DFT results

DFT (PBEsol) run on SrTiO3 (strontium titanium trioxide) in P4/mmm, no. 123, N dopant on an O site (site 2 of 2), +1.5% (001) epitaxial strain, dopant fraction 1/18 finished: lattice constant a = 3.954 Å, lattice constant c = 3.878 Å, mean distance from the doped site to its 2 nearest neighbours = 1.941 Å, change in volume per atom = 0.582 %
DFT (PBEsol) run on MoZn7 in Fm-3m, Li substituting for Zn (next to 12 Zn), 1 in 28 finished: lattice constant a = 7.664 Å, mean distance from the doped site to its 12 nearest neighbours = 2.700 Å, change in volume per atom = -0.369 %
DFT (PBE) run on LaBi3 in Pm-3m finished: lattice constant a = 5.025 Å, density = 10.02 g/cm³, mean distance to the nearest neighbour = 3.553 Å, shortest distance between two atoms = 3.553 Å [measured: a = 4.99 Å]
DFT (PBE) run on Li2O6WZr in R3, no. 146, N dopant on an O site (site 1 of 2), N doping level: 8.33% finished: lattice constant a = 5.236 Å, lattice constant c = 14.09 Å, mean distance from the doped site to its 4 nearest neighbours = 2.211 Å, change in volume per atom = 1.093 %
r2SCAN meta-GGA run on Ge3SSe3Sn in R3m, no. 160 finished: lattice constant a = 3.936 Å, lattice constant c = 43.16 Å
r2SCAN meta-GGA run on NiAs-type chromium(II) telluride finished: lattice constant a = 4.127 Å, lattice constant c = 6.439 Å [measured: a = 3.981 Å]
DFT (PBEsol) run on Te (tellurium) in P4/mmm, no. 123 finished: lattice constant a = 3.157 Å, lattice constant c = 3.136 Å
r2SCAN meta-GGA run on ThP (thorium monophosphide) in Pm-3m, no. 221 finished: lattice constant a = 3.558 Å, density = 9.694 g/cm³, mean distance to the nearest neighbour = 3.082 Å, mean distance from P to its 8 nearest neighbours = 3.082 Å [measured: ThP (Fm-3m): density = 8.813 g/cm³ (X-ray)]
DFT (PBE) run on Al2N6Sc3Y in C2, no. 5, Cd dopant on an Al site (6-fold site), site fraction 1/6 finished: lattice constant a = 5.444 Å, lattice constant b = 9.715 Å, lattice constant c = 5.468 Å, mean distance from the doped site to its 6 nearest neighbours = 2.384 Å, change in volume per atom = 1.644 %
DFT (PBEsol) run on Al2Co2Ga in P3m1, no. 156, Cu dopant on an Al site (6-fold site), site fraction 1/12 finished: lattice constant a = 3.975 Å, lattice constant c = 4.819 Å, mean distance from the doped site to its 6 nearest neighbours = 2.397 Å, change in volume per atom = -0.427 %
DFT (PBE) run on Ge3N8Si3 in R-3m, no. 166 finished: lattice constant a = 5.676 Å, lattice constant c = 13.99 Å
DFT-LDA run on ZrGeO4 (zirconium orthogermanate) in F222, no. 22, P dopant on an O site (5-fold site), (110) biaxial strain ε∥ = +1.5% (ordered-cell indexing), 25% P finished: lattice constant a = 5.765 Å, lattice constant b = 5.443 Å, lattice constant c = 10.35 Å, mean distance from the doped site to its 5 nearest neighbours = 2.596 Å, change in volume per atom = 9.691 %